Computed values

DFT-PBEsol run on defect chalcopyrite manganese gallium sulfide, -1.5% biaxial strain in the (001) plane finished: volume = 20.7 A^3/atom; vs observed: unstrained MnGa2S4 (C2/c): volume = 20.77 Å³/atom (diffraction)
r2SCAN-L run on RbCdGaBr6 (P312) finished: volume = 34.9 A^3/atom
DFT-PBEsol run on As7 P5 Ru3 (P1, no. 1), +3% uniaxial strain along [010] finished: volume = 17.5 A^3/atom
DFT-PBEsol run on chalcopyrite zinc germanium diphosphide, +2.4% biaxial strain in the (001) plane finished: volume = 20.1 A^3/atom; vs observed: unstrained ZnGeP2 (I-42d): volume = 20.05 Å³/atom (diffraction)
DFT-HSE06 run on Al2 La2 S1 (R-3m, no. 166) finished: volume = 25.4 A^3/atom
DFT-r2SCAN run on C1 Hf2 N2 Zr1 (Imm2, no. 44) finished: volume = 12.1 A^3/atom
DFT-PBEsol run on indium(II) oxide (I4/mmm, no. 139) finished: volume = 18.2 A^3/atom
PET-OMat-S (machine-learned potential) run on TiMoSi4 (F222) finished: volume = 13.8 A^3/atom
PET-OMAD-S (machine-learned potential) run on Ga2 La1 Sc1 (Fm-3m, no. 225) finished: volume = 21.9 A^3/atom
vdW-DF3-opt1 run on AlPGeS (P3m1) finished: volume = 21.8 A^3/atom
DFT-PBEsol run on As1 In3 S3 (Cm, no. 8) finished: volume = 27.5 A^3/atom
PBEsol+D3(BJ)+U run on Cd2HgZnS4 (Pmm2) finished: volume = 22.6 A^3/atom